{"compound": "hexagonal aluminium antimonide", "space_group": "P6_3/mmc, no. 194", "system": "+1% (0001) biaxial strain", "method": "DFT-LDA", "volume [Å³ per atom]": 22.9, "expt.": "unstrained AlSb (F-43m): volume = 28.86 Å³/atom (diffraction)"}
{"compound": "orthorhombic Br1 Cl1 In1 O2 Sc1", "space_group": "Pmm2, no. 25", "method": "HSE06+D3(BJ)", "volume [Å³ per atom]": 19.3}
{"compound": "In2Ga2PAs3", "space_group": "R3m", "method": "DFT (r2SCAN)", "volume [Å³ per atom]": 24.9}
{"compound": "Ca2LaNbO6", "space_group": "I4/m", "method": "DFT (r2SCAN)", "volume [Å³ per atom]": 14.5}
{"compound": "tetragonal In2 Pd1 Pt1 Ti2 Zn2", "space_group": "P-4m2, no. 115", "method": "DFT (PBEsol)", "volume [Å³ per atom]": 16.1}
{"compound": "orthorhombic H1 Se2 Y1", "space_group": "Pmn2_1, no. 31", "method": "MACE-MPA-0+D3(BJ) (machine-learned potential)", "volume [Å³ per atom]": 23.6}
{"compound": "rhombohedral Cd1 P4 S1 Tl4", "space_group": "R3m, no. 160", "system": "under 0.5 GPa", "method": "r²SCAN+SOC", "volume [Å³ per atom]": 26.7}
{"compound": "cubic Au3 In1", "space_group": "Pm-3m, no. 221", "method": "DFT-LDA", "volume [Å³ per atom]": 17.4, "expt.": "Au3 In1 (Pmmn): volume = 17.98 Å³/atom (diffraction)"}